Calculated properties

- Ba2 Cr2 O7 Sr1 (space group I4/mmm): PBE+U net moment 0.33 μB per atom
- Cu3Au-type Pt₃Zn: PET-OMat-S (machine-learned potential) lowest optical phonon at the zone centre (negative if imaginary) 91.07 cm⁻¹
- I1 Mn2 P1 (space group P3m1): LDA (VWN) net moment 0.02 μB per atom
- Al2 Ru1 (space group I4/mmm), 10 GPa: DFT (PBEsol) (remark: without LO-TO splitting) top optical phonon 479 cm⁻¹
- Sn3Ge3N8 (space group R3): PET-OMat-S (machine-learned potential) volume 13.6 Å³ per atom
- O4 Si1 Sn1 (space group P2₁), biaxial ε∥ = -0.8%, (100) plane: DFT (PBE) calculated smallest direct gap 2.840 eV
- Al1 Ga2 In1 P4 (space group Pm): DFT (PBE) hole mass (harmonic mean over directions) 0.265 m_e
- L10 MnGa, 3 GPa: DFT (r2SCAN) lowest optical phonon at the zone centre (negative if imaginary) 193.5 cm⁻¹
- Cd1 K1 Sb1 (space group P4/nmm), -1.5% [110] uniaxial strain: DFT (PBEsol) (remark: doubtful) lowest optical phonon at the zone centre (negative if imaginary) 32.08 cm⁻¹
- AgCuMn2O4 (space group P63/mmc): PBE+U largest spin moment on one atom 4.150 μB
- Co1 Cu2 Ni1 (space group Cm): SevenNet-l3i5 (machine-learned potential) shear modulus (Hill average) 69.31 GPa, Young's modulus (Hill average) 186.3 GPa, Poisson's ratio (Hill average) 0.344, longitudinal speed of sound in a polycrystal 5.686 km/s, transverse speed of sound in a polycrystal 2.771 km/s, elastic Debye temperature 413.6 K
- Cd1 Ge1 Mn2 O6 (space group P3̄m1): DFT (PBEsol) volume 11.1 Å³ per atom
- C4 Nb2 Ta1 Ti1 (space group P2/m), ε = +3.6% along [010], all other strain components zero: DFT (PBEsol) (remark: without LO-TO splitting) top optical phonon 702 cm⁻¹
- yttrium nickel borocarbide (space group I4/mmm), 3 GPa: DFT (PBE) resistivity times mean free path, ρλ (along c) 12.56 10⁻¹⁶ Ω m²
- Hf1 Li2 Mo1 O6 (space group C2), under biaxial strain of -2.4% in the (010) plane, other dimensions fixed: DFT (PBE) mean distance to the nearest neighbour 1.938 Å, shortest distance from Hf to its first shell of neighbours 2.020 Å, longest distance from Hf to its first shell of neighbours 2.118 Å
- AuGaSSe (space group Cm), +1% biaxial strain in the (001) plane, other dimensions held: r²SCAN+D3(BJ) (remark: doubtful) density of states within about 0.2 eV of the Fermi level 0.081 states/eV per atom
- Ca2 Fe1 O4 Rb2 (space group C2/m): DFT (r2SCAN) largest spin moment on one atom 3.650 μB
- Cd1 Cr1 Te2 (space group R3m): DFT (r2SCAN) net moment 1.00 μB per atom
- Au (space group Fm-3m): vdW-DF2 volume 20.4 Å³ per atom [experimental value: volume = 16.88 Å³/atom (293 K, diffraction)]
- Ag5 Cu1 Sn2 (space group Pm), +3% [100] uniaxial strain: SevenNet-0 (machine-learned potential) energy relative to the unstrained cell 1.471 meV/atom, uniaxial stress, positive in tension 0.803 GPa
- HfN (space group P63/mmc): DFT (PBEsol) density 13.44 g/cm³, mean distance to the nearest neighbour 2.288 Å, lattice constant a 3.120 Å, mean distance from the Hf site to its 6 nearest neighbours 2.288 Å [experimental value: HfN (fcc, Fm-3m): density = 13.94 g/cm³]
- Hg1 Sr1 (space group Pm3̄m): SevenNet-l3i5 (machine-learned potential) longitudinal speed of sound in a polycrystal 2.582 km/s, transverse speed of sound in a polycrystal 1.440 km/s, elastic Debye temperature 149.6 K
- B1 N5 Sc4 (space group C2/m): PET-MAD-S 1.6 (machine-learned potential) volume 10.4 Å³ per atom
- N3 Ru1 Ti1 Zr1 (space group P3m1): DFT (PBE) (remark: doubtful: it includes the strain energy of another functional's geometry) energy of formation -1.13 eV per atom